{"compound": "hexagonal gadolinium oxide", "space_group": "No. 164", "system": "(10-10) in-plane biaxial strain of -1.2%", "method": "HISS", "remark": "without LO-TO splitting", "maximum zone-center phonon frequency (no LO-TO splitting) [cm^-1]": 501, "observed": "unstrained Gd2O3 (Ia-3): highest zone-centre phonon = 569 cm⁻¹ (powder, Raman)"}
{"compound": "TaNbV3", "space_group": "No. 8", "system": "under an applied pressure of 6 GPa", "method": "DFT (r2SCAN)", "remark": "without LO-TO splitting", "maximum zone-center phonon frequency (no LO-TO splitting) [cm^-1]": 238}